formula, symmetry, case, theory, remark, result, experimental value
RbAuI4O12, C2, -, PBEsol+D3(BJ), -, computed band gap 2.30 eV, band gap 2.5 eV
Sc₄ZnCuGa₂, P4/mmm, -, SevenNet-0 (machine-learned potential), -, volume 18.5 Å³/atom, -
MgAl2S4, R-3m, -, r2SCAN+D3(BJ), -, computed band gap 2.48 eV, "MgAl2S4 (Pnma): optical gap 4.33 eV (at 13 K, by optical absorption, on a single crystal)"
Zn₃N₂, Fmmm, -3.6% uniaxial strain along [001], PBEsol, doubtful: it relaxed to a cell whose proportions differ from the given one's by over 8%, "density of states within about 0.2 eV of the Fermi level 0.068 states/eV per atom; energy relative to the unstrained cell 13.95 meV/atom; uniaxial stress, positive in tension -11.02 GPa", -
NaLiNb₂S₄, P3̄m1, -, PBEsol, -, volume 16.4 Å³/atom, -
Pd₈Sn₂Bi, C2/m, -, r²SCAN, -, mean distance from the Sn site to its 9 nearest neighbours 2.719 Å, -
Co₂Pd₃Ni₃, Pm, -, rev-vdW-DF2, -, magnetic moment 0.84 μB/atom, -
KTaO₃, Cmmm, -, GLLB-SC, -, hole mass (harmonic mean over directions) 2.262 m_e, -
ZnTi₂O₄, Cmcm, -, GFN1-xTB (tight binding), "doubtful: the average over energy may be far from the value at the Fermi level itself, and can even change the other way", density of states within about 0.4 eV of the Fermi level 0.758 states/eV per atom, -
SrB₆, Pm3̄m, -0.75% uniaxial strain along [110], PET-OMat-S (machine-learned potential), without LO-TO splitting, highest zone-center phonon 1194 cm-1, -
WCo₃Si₅, I4̄m2, +0.8% biaxial strain in the (001) plane, r²SCAN, -, volume 13.2 Å³/atom, -
Ta₈Ni₃Pt, P422, -, PET-OMat-S (machine-learned potential), -, volume 16.2 Å³/atom, -